According to LAK, beta-Co has a DOS within ~0.4 eV of E_F of 0.582 states/eV per atom, a spin polarization near the Fermi level of -63.37 % and a largest local spin magnetic moment μ_spin of 1.889 μ_B. In the lab, Co (cubic close-packed (fcc), nanocrystalline, Fm-3m) shows an ordered moment of 1.8 μB (film, 21.6 nm, for Co, 300 K, SQUID magnetometry).
At the rev-vdW-DF2 level, eta-AuSn4 (Ccce) shows a DOS within ~0.2 eV of E_F of 0.468 states/eV per atom.
At the MACE-MPA-0 (machine-learned potential) level, Cd2PSbSr (P3m1, no. 156) shows a lowest ω_opt(Γ) (< 0 if imaginary) of 60.19 cm-1.
At the HSE06 hybrid DFT level, a two-dimensional (2D) nanosheet of Te2W shows a calculated widest band gap in the vicinity of the Fermi level of 1.560 eV and a calculated HOMO-LUMO energy gap ΔE_HL of 1.560 eV.
At the SevenNet-0 (machine-learned potential) level, the (11-20) surface plane of Al2GaInP4 (P3m1, no. 156) (7.8 Å thin film) shows a surface energy σ of 0.62 J m-2.
At the PET-MAD-S 1.6 (machine-learned potential) level, GeSb4SnTe8 (C2/m, no. 12) (remark: doubtful: it includes the strain energy of another functional's geometry) shows a formation energy per atom of -0.14 eV/atom.
At the DFT (PBE) level, the (101) surface plane of As2Co2Sr (I4/mmm, no. 139) (3.8 Å thin film) shows an E_vac − E_CBM of 4.33 eV.
At the r2SCAN meta-GGA level, the (11-20) surface of IrAl3 (R-3m) (5.8 Å film) shows a work function of 4.45 eV.
According to r2SCAN meta-GGA, the (10-10) surface of wurtzite AlAs (P63mc) (10.4 Å film) has an E_vac − E_CBM of 3.74 eV. When AlAs (zincblende, F-43m) is measured, the electron affinity is 3.5 eV (298 K).
According to DFT (PBE), Ag2AlSbSr (I4mm, no. 107) has a calculated electronic band gap of 0.00 eV.
At the DFT (PBEsol) level, the (111) surface plane of Cl6Cs2Hf (Fm-3m, no. 225) (5.9 Å thin film) shows a calculated min. direct gap of 4.258 eV. Experiment gives bulk Cl6Cs2Hf (Fm-3m) an optical gap of 5.6 eV (powder, photoluminescence excitation maximum of the intrinsic 375 nm emission).
According to DFT (PBE), the (11-20) surface of ScInN2 (R-3m) (6.6 Å film) has an E_vac − E_CBM of 3.99 eV.
According to DFT (PBE), a neutral Ge vacancy defect (VGe) (site 5 of 7) in Ge7Si3 (R3m, no. 160) (40-atom supercell) has an avg. 1NN radial relaxation around the defect (+ outward, − inward) of -0.243 Å and a maximum change in position of a host atom of 0.433 Å.
At the r2SCAN meta-GGA level, the (11-20) surface plane of GeSiSn2 (R3m, no. 160) (H-terminated 8.6 Å slab) shows an IP of 4.71 eV.
According to DFT-LDA, AlAsBSb (P3m1, no. 156) has a DOS within ~0.2 eV of E_F of 0.255 states/eV per atom and an average Fermi velocity of 5.289 10⁵ m/s.
At the DFT (PBE) level, the (110) surface plane of HfS4Sn (Imma, no. 74) (10.4 Å thin film) shows an E_vac − E_CBM of 5.17 eV.
At the DFT (PBE) level, FeNiSi2 (P21) shows a lattice parameter a of 4.454 Å, a b-axis length of 4.475 Å, a c-axis lattice parameter of 4.461 Å, a density of 6.377 g/cm³, an average nearest-neighbor distance of 2.312 Å and a lattice parameter β (conventional cell) of 90.59 degrees.
At the r2SCAN meta-GGA level, a neutral Pb vacancy (site 5 of 5) in Pb5CdS5Te (P1) (24-atom cell, from the pure elements) (remark: doubtful: it includes the strain energy of another functional's geometry) shows an E_form of 2.14 eV.
According to DFT (PBE), a neutral H interstitial (H_i) in face-centered cubic Hf (27-atom supercell) has a DOS within ~0.4 eV of E_F of 1.347 states/eV per atom.
According to DFT-LDA, a neutral H interstitial (H_i) in CuHfSb3Ti (Pmm2, no. 25) (vs. pure elements, 24 atoms/cell) (remark: doubtful: it includes the strain energy of another functional's geometry) has an E_form of -0.90 eV.
At the DFT (PBEsol) level, the (010) surface plane of GeO4Ti (Cmmm, no. 65) (9.6 Å thin film) shows an IP of 7.47 eV.
According to HSE06@PBE, the (11-20) surface plane of AsGaInP (P3m1, no. 156) (4.1 Å thin film) has an IP of 5.97 eV.
According to DFT (PBE), Li3PS2Se2 (Fmm2, no. 42) has a formation energy per atom of -0.85 eV/atom.
At the SevenNet-0+D3(BJ) (machine-learned potential) level, Sn7ZnO8 (Cm) shows a bulk modulus of 24 GPa.
At the PBE+rVV10L level, the (110) surface plane of CrNbP2W2 (P4mm, no. 99) (6.8 Å thin film) (remark: doubtful) shows a work function of 4.73 eV.
According to DFT (PBEsol), a neutral B interstitial (B_i) in Au2Ga2In (P63/mmc, no. 194) (30-atom supercell) has a DOS within ~0.4 eV of E_F of 0.311 states/eV per atom.
At the DFT (PBEsol) level, AsFe6Ga2Mn6P (I-42m, no. 121) shows a formation energy per atom of -0.14 eV/atom.
According to HSE06 hybrid DFT, C at the N position (CN) (site 2 of 4) in α-N4Si3 (1 out of 16) has a calculated widest band gap in the vicinity of the Fermi level of 3.786 eV and a calculated HOMO-LUMO energy gap ΔE_HL of 0.000 eV. Experiment gives undoped N4Si3 (P31c) an optical gap of 5.6 eV (powder, diffuse reflectance edge).
At the PBE+D3(BJ) level, a neutral S vacancy defect (Va_S) (next to 3 W) in S4VW (P-6m2, no. 187) (vs. pure elements, 24 atoms/cell) shows an E_form of 3.47 eV.
According to DFT (PBEsol), the (110) surface plane of zinc blende SZn (9.5 Å thin film) has an average nearest-neighbor distance of 2.278 Å, a film thickness t from the outermost nuclear positions of 7.855 Å and a separation of the closest pair of atoms of 2.245 Å.
According to HSE06@PBE, a neutral Te vacancy defect (VTe) (site 2 of 2) in Cd2Mg2STe3 (Pmm2, no. 25) (32-atom supercell) has a calculated widest band gap in the vicinity of the Fermi level of 2.194 eV and a calculated HOMO-LUMO energy gap ΔE_HL of 2.194 eV.
According to DFT (PBEsol), the (001) surface of KNaTe (Pnma) (4.7 Å film) has an E_vac − E_CBM of 1.29 eV.